cubic lanthanum bismuthide in Fm-3m, on the lattice of LaSb by DFT-PBE → bulk modulus K 60 GPa [experiment: LaBi (rock salt (B1), Fm-3m): bulk modulus = 52 GPa (powder, high-pressure synchrotron XRD)]